Experiment gives NaNbO3 (Pbcm) a smallest direct gap of 4.45 eV (295 K, spectroscopic ellipsometry) and a band gap of 3.48 eV.
Task: estimate the HSE06 result for ilmenite-type sodium niobate.
Answer: theoretical smallest direct band-gap energy E_g,dir 5.66 eV and theoretical energy gap including spin-orbit interaction 5.66 eV

Task: estimate the HSE06 result for Ca₂FP in R3̄m.
Answer: theoretical smallest direct band-gap energy E_g,dir 1.96 eV

Q: What does HSE06+D3 give for InNaTe₄Zn₂ in I4̄2m?
A: The theoretical smallest direct band-gap energy E_g,dir is 2.07 eV, the ρ_calc is 5.15 g/cc and the decomposition energy ΔE_d (compound minus competing phases) is 75 meV per atom.

As measured, Al0.5In0.5P (alloy, F-43m) has a smallest direct gap of 2.61 eV (film, 6e+17 carriers per cm³, p-type cladding layer in laser structure, photoreflectance).
Q: What does r2SCAN give for AlInP₂ in P4̄m2?
A: The theoretical smallest direct band-gap energy E_g,dir is 2.13 eV.

Task: estimate the HSE06 result for AgAl₂As₂GaTe₂ in P4̄m2.
Answer: theoretical smallest direct band-gap energy E_g,dir 1.51 eV, theoretical energy gap including spin-orbit interaction 1.37 eV, ρ_calc 4.96 g/cc and decomposition energy ΔE_d (compound minus competing phases) 34 meV per atom

Task: estimate the HSE06 result for monoclinic hafnium molybdate in C2/c.
Answer: theoretical smallest direct band-gap energy E_g,dir 4.45 eV and theoretical energy gap including spin-orbit interaction 4.36 eV

Task: estimate the r²SCAN0 result for CsO₁₂P₄Pr in P2₁/c (remark: 4f levels left out).
Answer: theoretical smallest direct band-gap energy E_g,dir 8.75 eV

Experimentally, MnMoO4 (C2/m) has a density of 4.05 g/cm³.
Task: estimate the r²SCANh result for alpha-manganese molybdate.
Answer: theoretical smallest direct band-gap energy E_g,dir 3.10 eV, ρ_calc 4.19 g/cc and decomposition energy ΔE_d (compound minus competing phases) 11 meV per atom

Measurements on Ca3Al2O6 (cubic, Pa-3) find a density of 3.016 g/cm³.
Q: What does PBE0 give for tricalcium aluminate (Ca₃Al₂O₆) in R3̄?
A: The theoretical smallest direct band-gap energy E_g,dir is 5.72 eV, the ρ_calc is 2.97 g/cc and the decomposition energy ΔE_d (compound minus competing phases) is 69 meV per atom.

Q: What does HSE06 give for Zn3BeS4 in R3m?
A: The theoretical smallest direct band-gap energy E_g,dir is 3.88 eV.

Q: What does HSE06 give for Suzuki-type Br₈Li₆Mg?
A: The theoretical smallest direct band-gap energy E_g,dir is 5.97 eV, the theoretical energy gap including spin-orbit interaction is 5.78 eV, the ρ_calc is 3.51 g/cc and the decomposition energy ΔE_d (compound minus competing phases) is 21 meV per atom.

Task: estimate the HSE06 result for Ca4GeO6 in R-3c.
Answer: theoretical smallest direct band-gap energy E_g,dir 5.48 eV and theoretical energy gap including spin-orbit interaction 5.31 eV

Q: What does HSE06 give for CaGa₁₂O₁₉ in P6₃mc?
A: The theoretical smallest direct band-gap energy E_g,dir is 3.87 eV and the theoretical energy gap including spin-orbit interaction is 3.87 eV.

Q: What does HSE06 give for BS₃Sm in Pna2₁ (remark: 4f levels left out)?
A: The theoretical smallest direct band-gap energy E_g,dir is 3.39 eV and the theoretical energy gap including spin-orbit interaction is 3.28 eV.

Q: What does HSE06 give for cesium magnesium phosphate (CsMgPO₄) in Pnma?
A: The theoretical smallest direct band-gap energy E_g,dir is 6.29 eV and the theoretical energy gap including spin-orbit interaction is 6.29 eV.

Q: What does HSE06 give for monoclinic YAM?
A: The theoretical smallest direct band-gap energy E_g,dir is 6.08 eV and the theoretical energy gap including spin-orbit interaction is 6.03 eV.

Task: estimate the HSE06 result for Li₂S₄SiSn in I4̄2m.
Answer: theoretical smallest direct band-gap energy E_g,dir 2.57 eV

Task: estimate the HSE06 result for Cd6PtO8 in Fm-3m.
Answer: theoretical smallest direct band-gap energy E_g,dir 1.14 eV and theoretical energy gap including spin-orbit interaction 0.96 eV

Q: What does HSEsol give for Ag2Ga2Te3S in C2?
A: The theoretical smallest direct band-gap energy E_g,dir is 1.37 eV, the theoretical energy gap including spin-orbit interaction is 1.22 eV, the ρ_calc is 5.87 g/cc and the decomposition energy ΔE_d (compound minus competing phases) is 22 meV per atom.

Q: What does HSE06 give for AgZnGaS3 in Cm?
A: The theoretical smallest direct band-gap energy E_g,dir is 1.93 eV, the theoretical energy gap including spin-orbit interaction is 1.88 eV, the ρ_calc is 4.43 g/cc and the decomposition energy ΔE_d (compound minus competing phases) is 22 meV per atom.

In the lab, BBaBiS4 (C2/m) shows a band gap of 2.34 eV (experimental value quoted from Geng et al.).
Task: estimate the HSE06 result for BBaBiS₄ in C2/m.
Answer: theoretical smallest direct band-gap energy E_g,dir 2.92 eV and theoretical energy gap including spin-orbit interaction 2.46 eV

Task: estimate the HSE06 result for Ba₃O₇V₂ in I4/mmm.
Answer: theoretical smallest direct band-gap energy E_g,dir 2.28 eV, ρ_calc 6.23 g/cc and decomposition energy ΔE_d (compound minus competing phases) 71 meV per atom

In experiments on InP (F-43m), the band gap is 1.34 eV (zincblende, 300 K).
Task: estimate the r2SCAN result for zinc-blende InP in F-43m.
Answer: theoretical smallest direct band-gap energy E_g,dir 1.03 eV

Task: estimate the HSE06 result for Be₃Ca₂Cs₂F₁₂ in P2₁3.
Answer: theoretical smallest direct band-gap energy E_g,dir 9.43 eV